Calculated properties

1. Sn2GeC2 [R3m, No. 160]: MACE-MPA-0 (machine-learned potential) (remark: without LO-TO splitting) highest-frequency Γ mode without LO–TO splitting 658 cm^-1
2. Li2NaPb [Fm-3m]: MACE-MPA-0 (machine-learned potential) (remark: without LO-TO splitting) highest-frequency Γ mode without LO–TO splitting 274 cm^-1
3. Ge5Si [Imm2, No. 44], -2% uniaxial strain along [100]: LDA (remark: without LO-TO splitting) highest-frequency Γ mode without LO–TO splitting 402 cm^-1
4. aluminum fluoride [Pm-3m, No. 221], started as R32: PBE (remark: without LO-TO splitting) highest-frequency Γ mode without LO–TO splitting 627 cm^-1
5. beta-RuNb: PBEsol (remark: without LO-TO splitting) highest-frequency Γ mode without LO–TO splitting 128 cm^-1
6. calcium titanate [R-3, No. 148]: r²SCAN (remark: without LO-TO splitting) highest-frequency Γ mode without LO–TO splitting 704 cm^-1
7. Na2ZnHfO4 [C2/m], +3.6% shear strain between [010] and [100]: SevenNet-l3i5+D3(BJ) (machine-learned potential) (remark: without LO-TO splitting) highest-frequency Γ mode without LO–TO splitting 605 cm^-1
8. WNb2VC4 [Pmm2, No. 25]: MACE-MPA-0 (machine-learned potential) (remark: without LO-TO splitting) highest-frequency Γ mode without LO–TO splitting 590 cm^-1
9. tetragonal rutile tin dioxide, at 4 GPa: PBE (remark: without LO-TO splitting) highest-frequency Γ mode without LO–TO splitting 726 cm^-1 [observed: SnO2 (P42/mnm) at ambient pressure: highest zone-centre phonon 781 cm⁻¹ (Raman)]
10. α-cesium lead chloride, +1.6% biaxial strain in the (001) plane, other dimensions held: SevenNet-0 (machine-learned potential) (remark: without LO-TO splitting) highest-frequency Γ mode without LO–TO splitting 94 cm^-1
11. Ruddlesden-Popper Ba2ZrO4 [I4/mmm]: PBE (remark: without LO-TO splitting) highest-frequency Γ mode without LO–TO splitting 512 cm^-1
12. Al2PSb [R-3m]: PET-OMat-S (machine-learned potential) (remark: without LO-TO splitting) highest-frequency Γ mode without LO–TO splitting 321 cm^-1
13. Sc2InN3 [Immm, No. 71], on the lattice of YSc2N3: PET-OMat-S (machine-learned potential) (remark: without LO-TO splitting) highest-frequency Γ mode without LO–TO splitting 499 cm^-1
14. magnesium silicon nitride [P3m1, No. 156]: PBE (remark: without LO-TO splitting) highest-frequency Γ mode without LO–TO splitting 1024 cm^-1 [observed: MgSiN2 (wurtzite-derived orthorhombic, Pna21): highest zone-centre phonon 1026 cm⁻¹ (powder, Raman)]
15. Ga4AlP5 [R3m]: SevenNet-0+D3(BJ) (machine-learned potential) (remark: without LO-TO splitting) highest-frequency Γ mode without LO–TO splitting 392 cm^-1
16. In3Au [C2/m, No. 12]: PET-OMat-S (machine-learned potential) (remark: doubtful; without LO-TO splitting) highest-frequency Γ mode without LO–TO splitting 131 cm^-1
17. MgK2O2 [Immm, No. 71]: PBE (remark: without LO-TO splitting) highest-frequency Γ mode without LO–TO splitting 482 cm^-1
18. InTi [Pm-3m, No. 221]: vdW-DF-cx (remark: without LO-TO splitting) highest-frequency Γ mode without LO–TO splitting 217 cm^-1
19. HgK2O2 [I4/mmm, No. 139], -0.5% uniaxial strain along [110]: PBEsol (remark: without LO-TO splitting) highest-frequency Γ mode without LO–TO splitting 615 cm^-1
20. ordered Ge0.25Si0.75 [P3m1, No. 156], +2.4% biaxial strain in the (0001) plane: Tersoff (force field) (remark: without LO-TO splitting) highest-frequency Γ mode without LO–TO splitting 499 cm^-1 [observed: Ge0.25Si0.75 (diamond-type random alloy, Fd-3m): highest zone-centre phonon 502 cm⁻¹ (film, 300 K, Raman scattering)]
21. sphalerite-type cadmium selenide, -0.75% biaxial strain in the (111) plane: Stillinger-Weber (force field) (remark: without LO-TO splitting) highest-frequency Γ mode without LO–TO splitting 262 cm^-1 [observed: unstrained CdSe (zincblende, F-43m): zone-centre TO phonon 169 cm⁻¹ (300 K)]
22. CdMgPI [P3m1, No. 156], +1% biaxial strain in the (0001) plane: PBEsol+D3(BJ) (remark: without LO-TO splitting) highest-frequency Γ mode without LO–TO splitting 403 cm^-1
23. Pt3W [I4/mmm, No. 139], -1.5% biaxial strain in the (001) plane: r²SCAN (remark: without LO-TO splitting) highest-frequency Γ mode without LO–TO splitting 198 cm^-1
24. Y2InGaN4 [R3m]: PET-OMat-S+D3(BJ) (machine-learned potential) (remark: without LO-TO splitting) highest-frequency Γ mode without LO–TO splitting 594 cm^-1